Computed values

Calculations on K2O (P42/mnm) with PBEsol (remark: without LO-TO splitting) yield a highest optical phonon frequency at Γ of 271 1/cm.
With revTPSS, we obtain for Nb₂Co₃Cu (R-3m, #166) (remark: doubtful: it includes the strain energy of another functional's geometry) a heat of formation of -0.04 eV per atom.
With r2SCAN, we obtain for WCu₂Zn (P4/mmm, #123) (remark: without LO-TO splitting) a highest optical phonon frequency at Γ of 236 1/cm.
Calculations on CdZnTe₂ (R3m, #160) (under biaxial strain of -3% in the (0001) plane) with vdW-DF-cx+U yield a cell volume per atom of 29.9 Å³/atom.
With r2SCAN, we obtain for IrCoNi2Al4 (Pmmm) a net spin moment of 0.20 μ_B/atom.
With MACE-MPA-0 (machine-learned potential), we obtain for Zr₃GaC (Cmcm, #63) a heat of formation of -0.72 eV per atom.
With OFR2, we obtain for VCu3 (Pmmn) a density of states within about 0.2 eV of the Fermi energy of 0.533 states/eV per atom.
Calculations on TiRu₅Al₄ (P4/mmm, #123) with WC (remark: doubtful: it includes the strain energy of another functional's geometry) yield a heat of formation of -0.66 eV per atom.
Calculations on Cs₂NaFeI₆ (P-3m1, #164) with r²SCAN+SOC yield a largest atomic spin magnetic moment of 3.812 μB and a largest orbital moment magnitude on any atom of 0.097 μB.
With r²SCAN+rVV10, we obtain for Cu₅Al₆ (Immm, #71) a cell volume per atom of 13.5 Å³/atom.
Calculations on rutile-type iridium oxide ([110], [001] shear strain component = +2.25%) with v2-sregTM yield a density of states within about 0.2 eV of the Fermi energy of 0.487 states/eV per atom.
With LDA, we obtain for CaCoNiSi₂ (I-4m2, #119) a heat of formation of -0.72 eV per atom.
With SevenNet-l3i5 (machine-learned potential), we obtain for CrInTe₄ (P2/m, #10) (-4.5% uniaxial deformation along [010], cell otherwise fixed) an energy difference ΔE with respect to the unstrained lattice of 10.88 meV per atom and a tension-positive uniaxial stress of -2.061 GPa.
Calculations on Nb₃Mo₅ (Imm2, #44) with PBEsol yield a cell volume per atom of 16.1 Å³/atom.
Calculations on La₃RhTe₂ (I4/mmm, #139) with PET-OMat-S (machine-learned potential) yield a heat of formation of -1.26 eV per atom.
Calculations on VGaF₃ (Pm-3m, #221) (under biaxial strain of -2% in the (001) plane) with PBEsol+DMFT yield a max. long-lived d moment (PM state) of 2.949 μB and a maximum equal-time d-shell moment of 2.989 μB.
Calculations on calcium orthovanadate (Ca₃V₂O₈) (C2/m, #12) (uniaxial strain ∥ [010]: -1.5%) with r2SCAN yield a m_h* (harmonic average over directions) of 2.402 m0, an energy difference ΔE with respect to the unstrained lattice of 1.210 meV per atom and a tension-positive uniaxial stress of -1.781 GPa.
Calculations on MnNi₅ (P-62m, #189) with r2SCAN (remark: without LO-TO splitting) yield a highest optical phonon frequency at Γ of 279 1/cm.
With optB88-vdW+U, we obtain for SrBiFeNbO₆ (R3, #146) a net spin moment of 0.40 μ_B/atom.
Calculations on Cs2CdGeO4 (I-4) with r2SCAN yield a heat of formation of -1.75 eV per atom.
With HSE06, we obtain for PtNi2Si4 (R-3m) (remark: without LO-TO splitting) a highest optical phonon frequency at Γ of 389 1/cm.
With MACE-MPA-0 (machine-learned potential), we obtain for Ti₆IrCo (I4/mmm, #139) (remark: without LO-TO splitting) a highest optical phonon frequency at Γ of 252 1/cm.
With r²SCAN+SOC, we obtain for La₂Pd₄GaAl₃ (P-4m2, #115) (uniaxial strain ∥ [001]: -2.4%) a density of states within about 0.2 eV of the Fermi energy of 0.572 states/eV per atom and a tension-positive uniaxial stress of -1.325 GPa.
With PET-OMat-S (machine-learned potential), we obtain for TiFeNi₂ (I4/mmm, #139) a lowest optical phonon frequency at Γ (imaginary shown as negative) of 177.5 1/cm.
With MACE-MPA-0 (machine-learned potential), we obtain for TaWSi₄ (P4/nmm, #129) a heat of formation of -0.37 eV per atom.
Calculations on FeCu₃Ni₃ (I4mm, #107) with PBEsol yield a heat of formation of 0.04 eV per atom.
With PBEsol, we obtain for PbTeWO6 (P3) a static relative permittivity of 34.9.
Calculations on Ca₂IrPtO₆ (P-3m1, #164) with PBEsol yield a heat of formation of -1.46 eV per atom.
Calculations on Hg₂Zn₅Se₂Te₅ (R3m, #160) with PET-OMat-S (machine-learned potential) yield a cell volume per atom of 29.9 Å³/atom.
With optPBE-vdW, we obtain for Hf3PO (Cmcm) a cell volume per atom of 15.7 Å³/atom.
With PET-MAD-S 1.6 (machine-learned potential), we obtain for Ti₂V₂C₃N (R-3m, #166) a modulus of rigidity (Hill average) of 165.4 GPa, a VRH Young's modulus of 404.7 GPa, an elastic stiffness constant C11 of 454.7 GPa, an elastic stiffness constant C12 of 121.4 GPa, an elastic stiffness constant C13 of 157.4 GPa and an elastic stiffness constant C33 of 413.3 GPa. Measurements on Ti2V2C3N (alloy, Fm-3m) find a Young's modulus of 450 GPa (sound velocity).
With SevenNet-l3i5 (machine-learned potential), we obtain for MnFeCoPt (I-4m2, #119) (fixed MnFeCoNi cell) an elastic stiffness constant C44 of 161.6 GPa, an isotropic Poisson ratio (VRH) of 0.374, a polycrystalline P-wave velocity of 6.334 km/s, a transverse acoustic velocity v_T in polycrystalline form of 2.837 km/s and a Debye temperature from elastic constants of 425.8 K.